Computed values

- HgCd2ZnSb4 (Pc, No. 7): HSE06 calculated electronic band gap 0.39 eV
- LuSbS3 (Pnma, No. 62): HSE06 calculated electronic band gap 1.84 eV
- ZnBe4Te5 (I-4, No. 82): HSE06 calculated electronic band gap 2.78 eV
- AgInTe2 (Pna21, No. 33): HSE06 calculated electronic band gap 1.07 eV; vs measured: AgInTe2 (I-42d): band gap = 0.96 eV
- CePd6O8 (Immm): HSE06 calculated electronic band gap 0.98 eV
- InGa12AlN14 (R3, No. 146): r2SCAN calculated electronic band gap 2.07 eV
- Ti4TaN5 (I4/m): r2SCAN calculated electronic band gap 0.00 eV
- Li2TiO2 (R3m, No. 160): r2SCAN calculated electronic band gap 0.89 eV
- D1a WNi4: r2SCAN calculated electronic band gap 0.00 eV
- KPrCdS3 (R3m, No. 160): HSE06 (remark: 4f levels left out) calculated electronic band gap 3.07 eV
- Hf2TiO3 (P-62m, No. 189): HSE06 calculated electronic band gap 0.00 eV
- AuInO2 (R-3m, No. 166): HSE06 calculated electronic band gap 1.06 eV
- In11S16 (P-4m2, No. 115): r2SCAN calculated electronic band gap 0.00 eV
- Zr3Ru2CuIn3 (P-62m): r2SCAN calculated electronic band gap 0.00 eV
- Pt5Hf4GeS20 (C2/m): r2SCAN+rVV10 calculated electronic band gap 1.31 eV
- Lu2Si2O7 (C2/m, No. 12): HSE06 calculated electronic band gap 6.51 eV; vs measured: optical gap = 7.15 eV (10 K, exciton peak in synchrotron VUV luminescence excitation)
- YTh3C2As2 (R3m, No. 160): r2SCAN calculated electronic band gap 0.00 eV
- Na3(CN2)(N3) (Pm-3m, No. 221): HSE06 calculated electronic band gap 4.06 eV
- Cs6PtBi2 (R-3m): HSE06 calculated electronic band gap 0.00 eV
- half-Heusler ZrNiGe (F-43m): PBEsol calculated electronic band gap 0.72 eV
- MgSc2O4 (Fd-3m, No. 227): HSE06 calculated electronic band gap 5.73 eV
- NaVO3 (R3c): HSE06 calculated electronic band gap 3.48 eV; vs measured: NaVO3 (C2/c): band gap = 3.1 eV (powder, 295 K, diffuse reflectance)
- MgSnTe2 (P63mc, No. 186): HSE06 calculated electronic band gap 0.62 eV
- MgAuZn (P4/nmm, No. 129): r2SCAN calculated electronic band gap 0.00 eV
- TiWGe2Si2 (F222): r2SCAN calculated electronic band gap 0.00 eV
- LiInSi2N4 (I-4, No. 82): DD-r2SCANH with spin-orbit coupling calculated electronic band gap 4.92 eV
- MgNiP2O7 (P1, No. 1): r2SCAN+U calculated electronic band gap 3.53 eV
- SrCaSn2O6 (Pmc21, No. 26): HSE06 calculated electronic band gap 3.87 eV
- MnCo3 (R-3m): r2SCAN calculated electronic band gap 0.00 eV
- CoNi4Be8 (P2/m): r2SCAN calculated electronic band gap 0.00 eV
- B2 CaTe: r2SCAN+rVV10 calculated electronic band gap 0.18 eV; vs measured: CaTe (Fm-3m): optical gap = 4.1 eV
- YPaO4 (I41/amd, No. 141): HSE06 calculated electronic band gap 4.58 eV